Simulation summary

At the r2SCAN+rVV10 level, CsYMnS3 in Cmcm shows a cell volume per atom of 27 Å^3/atom.
At the r2SCAN meta-GGA level, tetragonal yttrium aluminum phosphide Y12Al7P in I4/mcm, #140 shows a cell volume per atom of 26 Å^3/atom.
At the r2SCAN+rVV10 level, rhombohedral potassium lanthanum tin sulfide K3La3SnS8 in R-3m, #166 shows a cell volume per atom of 30 Å^3/atom.
At the r2SCAN+rVV10 level, monoclinic Pb(NH3)2Cl2 in C2/m, #12 shows a cell volume per atom of 15 Å^3/atom.
At the r2SCAN meta-GGA level, cubic barium praseodymium osmium oxide Ba2PrOsO6 in Fm-3m, #225 shows a cell volume per atom of 16 Å^3/atom.
According to r2SCAN meta-GGA, monoclinic intermetallic RhPd2Pt6 in C2/m, #12 has a cell volume per atom of 15 Å^3/atom.
Measurements on Na4NpO5 (I4/m) find a volume of 13.10 Å³/atom (298 K, diffraction). At the r2SCAN+U level, Na4NpO5 in I4/m shows a cell volume per atom of 13 Å^3/atom.
At the r2SCAN meta-GGA level, monoclinic intermetallic Sc4FePt in C2/c, #15 shows a cell volume per atom of 20 Å^3/atom.
At the r2SCAN+rVV10 level, monoclinic C12H15N3O7S in P2_1, #4 shows a cell volume per atom of 9 Å^3/atom.
At the r2SCAN meta-GGA level, monoclinic MgZn2SeO6 in C2/c, #15 shows a cell volume per atom of 11 Å^3/atom.
At the r2SCAN+rVV10 level, K3Na2GaBr6 in C2/m shows a cell volume per atom of 31 Å^3/atom.
At the r2SCAN meta-GGA level, Ca2InF7 in P21/c shows a cell volume per atom of 12 Å^3/atom.
In the lab, C7H9N (Fdd2) shows a volume of 9.48 Å³/atom (120 K, diffraction). At the r2SCAN+rVV10 level, C7H9N in Fdd2 shows a cell volume per atom of 9 Å^3/atom.
At the r2SCAN meta-GGA level, LiTcF6 in Fm-3m shows a cell volume per atom of 15 Å^3/atom.
At the r2SCAN meta-GGA level, trigonal yttrium nickel arsenide YNi3As2 in P-3m1, #164 shows a cell volume per atom of 15 Å^3/atom.
At the r2SCAN+rVV10 level, KAgZrSe3 in P21/m shows a cell volume per atom of 25 Å^3/atom.